Calculated properties

## BaMnAl3 in Pm-3m
optB88-vdW results
mean density of states in a window of roughly ±0.4 eV centred on EF: 0.413 states/eV per atom

## β-MoMgO4
DFT-r2SCAN results
remark: doubtful: two programs disagree under PBEsol
extinction coefficient κ (λ = 193 nm): 0.683

## Y2GeSb in Cmcm, No. 63, (001)-oriented surface, 6.1 Å film
DFT-HSE06 results
mean density of states in a window of roughly ±0.2 eV centred on EF: 0.437 states/eV per atom

## Mg2Cd4Zn2PTe7 in Cm, close pair
DFT-r2SCAN results
shortest P···P pair distance d_min: 4.099 Å

## Y3ScIn4, (110) film, about 10 Å thick
GAM results
work function Φ: 3.48 eV

## LiFeSnPbO6 in R3
SCAN results
remark: doubtful: the run may have ended in a false, metastable or unconverged electronic or spin state
mean density of states in a window of roughly ±0.4 eV centred on EF: 0.196 states/eV per atom
spin polarization P close to the Fermi level: -43.84 %
highest spin moment of any atom: 1.442 μ_B

## ordered Ba1.5Ca0.5Mg in P4/mmm, No. 123, (101)-oriented surface, 8.2 Å film
HISS+SOC results
remark: doubtful: it includes the strain energy of another functional's geometry
surface energy σ: 0.43 J/m²

## ZrMnPt2, (100) film, about 8 Å thick, with Co for the outermost Mn
DFT-PBEsol results
work function Φ: 4.29 eV

## inverse trirutile V2WO6
HISS results
highest spin moment of any atom: 1.651 μ_B
observed: ordered moment = 0.9 μB (for V, neutron powder diffraction)

## As2SO in P-1
rVV10 results
mean O–neighbor distance (2 nearest neighbors): 1.876 Å

## InTa2Se2S2 in Imm2, No. 44, (100)-oriented surface, 5.1 Å film
DFT (LDA) results
mean density of states in a window of roughly ±0.2 eV centred on EF: 0.425 states/eV per atom

## Mg2AsN3 in Cmc21, S substituting for N (next to 1 As), 1 in 24
DFT-HSE06 results
remark: doubtful: a label or description may not fit the structure that was computed
⟨dNN⟩ at the dopant site: 2.308 Å